Calculated properties

PBEsol predicts that a neutral Si-on-Ge antisite (SiGe) in GeSi2 (P-3m1) (Si-rich limit, 24-atom supercell under +1% (0001) biaxial strain ({111} of the parent cubic lattice)) has a ΔEf of 0.06 eV.
WC predicts that the (10-10) surface plane of ordered Na0.75Li0.25I (R-3m) (6.5 Å thin film) has an ionization potential (IP) of 4.22 eV.
PBE gives chalcopyrite CuGaS2 a formation energy of -0.58 eV atom⁻¹.
PET-OMat-S (machine-learned potential) gives the (100) surface plane of ordered InSe0.5S0.5 (Pmn21) (4.1 Å thin film) a specific surface energy of 0.20 J/m2.
PBEsol gives the (110) surface plane of AlSb (F-43m) (17.5 Å thin film) an ionization potential (IP) of 4.85 eV. When it is measured, the ionisation energy is 5.15 eV (single crystal, (110) face, photoelectric threshold).
LDA predicts that the (010) surface plane of beta-ZrSi (9.9 Å thin film) has a mean density of states in a window of roughly ±0.2 eV centred on EF of 0.894 states/eV per atom.
PBE gives the (100) surface plane of RuPdGe2 (P21) (4.8 Å thin film) (remark: doubtful: it includes the strain energy of another functional's geometry) a specific surface energy of 0.82 J/m2.
PBE+D3(BJ) gives Bi replacing Se (BiSe) in HfSeTe (P3m1) (1-in-9 replacement) an a-axis length of 3.794 Å, a c-axis lattice parameter of 6.421 Å, an average bond length at the dopant site (3 nearest neighbors) of 2.930 Å and a relative change in volume per atom of 0.749 %.
MACE-MPA-0+D3(BJ) (machine-learned potential) gives CdInAlO4 (R3m) a lowest optical-branch frequency at the BZ center (negative for an imaginary mode) of 70.77 cm-1.
PBE predicts that Ge substituting for Ga in CaGa2As2 (R-3m) (1 in 14) (remark: doubtful: the moment doesn't fit the electron count, so bands are partly filled on this k-mesh) has a calculated ε(lowest unoccupied) − ε(highest occupied) of 0.000 eV.
PBE gives the (100) surface plane of ordered In2S2.5Se0.5 (C2) (14.6 Å thin film) a nearest-neighbor distance averaged over all atoms of 2.572 Å, a film thickness (nucleus to nucleus) of 12.84 Å and a minimum atomic pair distance r_min of 2.503 Å.
PBE+D3(BJ) gives the (11-20) surface plane of ordered AlP0.5As0.5 (R3m) (7.9 Å thin film) an ionization potential (IP) of 5.37 eV.
PBE predicts that the (110) surface plane of fct FePt (7.6 Å thin film) (remark: doubtful) has a spin polarisation in the vicinity of the Fermi level of -54.64 %.
PET-OMat-S (machine-learned potential) gives Sb replacing S (SbS) (next to 1 Mg and 3 Zn) in ordered Mg0.5Cd0.25Zn0.25S (R3m) (1-in-16 replacement) a substitutional energy of 2.84 eV.
r2SCAN gives BiSeI (Pnma) an a-axis length of 8.957 Å, a lattice parameter b of 4.258 Å, a c-axis lattice parameter of 11.04 Å, a crystallographic density Dx of 6.545 g/cm3, a nearest-neighbor distance averaged over all atoms of 2.889 Å and a minimum atomic pair distance r_min of 2.718 Å. As measured, it has a = 8.697, b = 4.221, c = 10.574 Å (293 K, diffraction, on the paper's own axes) and a density of 7.16 g/cm³ (298 K, X-ray).
PBE predicts that the (110) surface plane of Ni2InSn (Fm-3m) (6.7 Å thin film) has a vacuum work function of 4.44 eV.
r2SCAN gives ordered Hf1.5Ti0.5AlC (P3m1) a mean density of states in a window of roughly ±0.4 eV centred on EF of 0.310 states/eV per atom.
PBEsol gives ZrTi5N6 (C2/m) a formation energy of -1.89 eV atom⁻¹.
MEAM (force field) gives MgAl (Pmma) a mean atomic volume of 19.9 Å3/atom.
PBEsol predicts that the (001) surface plane of KVSe2 (C2/c) (7.8 Å thin film) has a specific surface energy of 0.75 J/m2.
optB88-vdW predicts that a neutral vacancy on the Lu sublattice (VLu) in YLuSe2F2 (R-3m) (24-site supercell, all Δμ = 0 relative to the elemental phases) (remark: doubtful: it includes the strain energy of another functional's geometry) has a ΔEf of 7.96 eV.
PBEsol gives Pd2InSb (P4/mmm) a mean density of states in a window of roughly ±0.4 eV centred on EF of 0.371 states/eV per atom.
PBEsol gives the (001) surface plane of FeSi-type CrSi (11.4 Å thin film) (remark: doubtful) a mean density of states in a window of roughly ±0.2 eV centred on EF of 1.032 states/eV per atom.
PBEsol predicts that the (010) surface plane of Ir2Se3 (Pbcn) (6.3 Å thin film) has a specific surface energy of 1.18 J/m2.
PET-MAD-S 1.6 (machine-learned potential) gives the (0001) surface plane of trigonal Te (21.9 Å thin film) a specific surface energy of 0.50 J/m2.
PBEsol predicts that the (001) surface plane of WIrO4 (P21/c) (7.8 Å thin film) has a mean density of states in a window of roughly ±0.2 eV centred on EF of 0.453 states/eV per atom.
rSCAN predicts that ordered In0.8Ga0.2Sb0.4As0.6 (Cm) (remark: doubtful: it includes the strain energy of another functional's geometry) has a ΔH_mix relative to In4GaSb5 (Imm2) and In4GaAs5 (Imm2) of 11.70 meV atom⁻¹.
r2SCAN predicts that Nb replacing W (NbW) in TaW2 (Fmmm) (biaxially strained by -1.2% in the (001) plane ({110} in cubic notation), 12.5% replaced by niobium) has a mean density of states in a window of roughly ±0.4 eV centred on EF of 0.575 states/eV per atom.
PBEsol predicts that the (010) surface plane of SnGeSi4 (Cm) (8.0-Å-thick slab passivated with hydrogen) has an electron affinity χ of 3.55 eV.
PET-OMat-S (machine-learned potential) predicts that vanadium replacing Ti in Hf3ZrTi2N6 (P-1) (1-in-4 replacement) has a substitutional energy of 1.56 eV.
EAM (force field) predicts that L12 Cu3Pt has a bulk modulus B0 of 163 GPa.
PBE gives the (110) surface of CsCl-type CsBr (Pm-3m) (6.0 Å film) a calculated band gap Eg of 3.97 eV. In the lab, bulk CsBr (Pm-3m) shows a band gap of 7.3 eV.